Calculated properties

| Crystal | Symmetry | Case | Method | Result | experiment |
|---|---|---|---|---|---|
| ordered Ga1.5Al0.5O3 | R3, #146 | neutral gallium vacancy (V(Ga)) (site 2 of 3), simulation box of 40 atoms | AM05 | net spin moment of the cell 3 μB; largest spin moment on one atom 0.373 μB | - |
| MnNaO2 | P2/c, #13 | - | PBE | largest spin moment on one atom 3.055 μB | MnNaO2 (C2/m): ordered moment = 2.92 μB (for Mn) |
| B1 NaH | - | - | r2SCAN | lattice constant a 4.795 Å; density 1.446 g/cm³; mean distance to the nearest neighbour 2.397 Å; mean distance from Na to its 6 nearest neighbours 2.397 Å | a = 4.872 Å (rocksalt), density = 1.4 g/cm³ (rock-salt) |
| Sn2SiGe3 | P3m1, #156 | antimony substituting for germanium (Sb(Ge)) (next to 1 Si and 3 Sn), 1 in every 12 substituted | LDA | substitution energy 0.68 eV | - |